Simulation summary

Calculations on Nb2O5 in No. 12 with r²SCAN yield a cell volume per atom of 17.2 A^3/atom. Experiment gives Nb2O5 (C2/c) a volume of 11.91 Å³/atom (diffraction). Calculations on HfIrSi in No. 62 with HSE06 yield a cell volume per atom of 15.6 A^3/atom.